Calculated properties

Formula; Symmetry; Case; Theory; Remark; Result; experimental value
wurtzite indium(III) nitride; P6_3mc; +2% isotropic strain within the (0001) plane; PET-OMat-S+D3(BJ) (machine-learned potential); -; volume 16.1 Å³/atom; unstrained InN (P63mc): volume = 15.39 Å³/atom (diffraction)
Na2Se (sodium selenide); P6_3/mmc; under 0.5 GPa; PBE; -; "lattice constant a 4.861 Å; lattice constant c 6.734 Å; density 3.011 g/cm³; mean distance to the nearest neighbour 2.962 Å"; Na2Se (C1, Fm-3m) at ambient pressure: density = 2.625 g/cm³
PtAg2Cu3; Cm; -; PET-OMAD-S (machine-learned potential); without LO-TO splitting; top optical phonon 232 cm-1; -
Al2O3 (aluminium oxide); Pna2_1; +1% isotropic strain within the (001) plane; r²SCAN+D3(BJ)-ATM; -; "hole mass (harmonic mean over directions) 2.590 m_e; energy relative to the unstrained cell 2.595 meV/atom; mean in-plane stress, positive in tension 4.613 GPa"; -
ordered MoSe1.5Te0.5; P3m1; -3% isotropic strain within the (0001) plane; PBE+D3(BJ); -; volume 19.8 Å³/atom; -
Tl2SnPbI6; P4/mmm; -; LDA; -; hole mass (harmonic mean over directions) 0.047 m_e; -
Y2WO6 (yttrium oxytungstate); Cmce; -; PET-MAD-S 1.6 (machine-learned potential); -; volume 12.9 Å³/atom; Y2WO6 (P212121): volume = 13.01 Å³/atom (diffraction)
cubic germanium monotelluride; -; -; LDA; doubtful: the gap is so narrow that the bands may be crossed or inverted; calculated smallest direct gap 0.098 eV; -
AlSb; F-43m; +3% biaxial strain in the (001) plane; PW91; -; hole mass (harmonic mean over directions) 0.145 m_e; unstrained AlSb (zincblende, F-43m): hole mass = 0.4 m_e (300 K)
ordered In0.5Ga0.5N; P4/mmm; -; PBEsol; -; bulk modulus 193 GPa; -
Mn3Co5; Im-3m; -; MEAM (force field); -; lowest optical phonon at the zone centre (negative if imaginary) -57.58 cm⁻¹; -
Pd2Au3In2Si3; P2/m; -; PBE; doubtful: it includes the strain energy of another functional's geometry; energy of formation -0.12 eV/atom; -
WSe2 (tungsten diselenide); -; two-dimensional crystal; SCAN; -; electron affinity 3.62 eV; -
TaNbSb2; Imm2; -; PBEsol; without LO-TO splitting; top optical phonon 243 cm-1; -
ordered Ge1.5Si1.5N4; Imm2; +2% (001) biaxial strain, out-of-plane dimension fixed; GLLB-SC; -; mean electron mass 0.40 m_e; -
Y2TaNbO8; C2; -; PBE; -; hole mass (harmonic mean over directions) 1.832 m_e; -
TaTiRu2Rh2Co2; Pmmm; +1.2% isotropic strain within the (001) plane; PET-OMAD-S (machine-learned potential); -; volume 13.3 Å³/atom; -
LiPt; P-6m2; -; PBEsol; -; "lattice constant a 2.714 Å; density 12.47 g/cm³; mean distance to the nearest neighbour 2.626 Å"; a = 2.728, c = 4.226 Å (diffraction)
ordered Cd0.5Hg0.5S; R3m; -; PBE; without LO-TO splitting; top optical phonon 274 cm-1; -
Ga3AlN4; Cm; +2% biaxial strain in the (001) plane, other dimensions held; PBE; -; "energy relative to the unstrained cell 11.34 meV/atom; mean in-plane stress, positive in tension 7.736 GPa"; -
B2 nickel monoaluminide; Pm-3m; +0.8% isotropic strain within the (111) plane; PBEsol; -; lowest optical phonon at the zone centre (negative if imaginary) 290.4 cm⁻¹; -
cubic perovskite barium titanium oxide; -; +1.5% isotropic strain within the (001) plane; PBEsol; -; mean electron mass 0.58 m_e; unstrained BaTiO3 (phase not stated): electron mass = 10 m_e (smallest effective mass, slightly oxygen-deficient)
ZrSiGe; F222; -; MACE-MPA-0 (machine-learned potential); -; volume 17.1 Å³/atom; -
KSnO3; P4mm; -; LDA; doubtful: the average over energy may be far from the value at the Fermi level itself, and can even change the other way; density of states within about 0.2 eV of the Fermi level 0.945 states/eV per atom; -
PbSi2CGe2; Imm2; -; optB86b-vdW; doubtful: it includes the strain energy of another functional's geometry; energy of formation 0.43 eV/atom; -
MnFe4Co3; Cmm2; -; r2SCAN; -; net moment 2.43 μB/atom; -
LiBiSn2O6; P4/mmm; -; PBE; -; mean electron mass 0.35 m_e; -
CdZnSeTe; Pmm2; +2% isotropic strain within the (001) plane; LDA; -; calculated smallest direct gap 0.550 eV; -
HfWO5; Pmc2_1; -; PBEsol; -; "density 5.479 g/cm³; mean distance to the nearest neighbour 1.869 Å; lattice constant a 3.763 Å; lattice constant b 6.220 Å; lattice constant c 11.46 Å; mean distance from the Hf site to its 5 nearest neighbours 2.020 Å"; -
Mn4GaAlB4; C2/m; -; PBE; -; "density of states within about 0.2 eV of the Fermi level 0.543 states/eV per atom; spin polarisation near the Fermi level 35.76 %; largest spin moment on one atom 0.446 μB"; -
BaZr3O6; R32; under 10 GPa; PBEsol; -; volume 12.8 Å³/atom; -
TaSi2C3; P3m1; -; PBE; -; energy of formation -0.08 eV/atom; -